Ca2H3Br (P-3m1): theory against experiment

Lattice constant a. Calculations give 3.903 Å with HSE06 and 3.894 Å with r²SCAN. Measurements give 3.914 Å (cell quoted from ICSD entry 420928).

Lattice constant c. Calculations give 6.877 Å with HSE06 and 6.855 Å with r²SCAN. Measurements give 6.97 Å (cell quoted from ICSD entry 420928).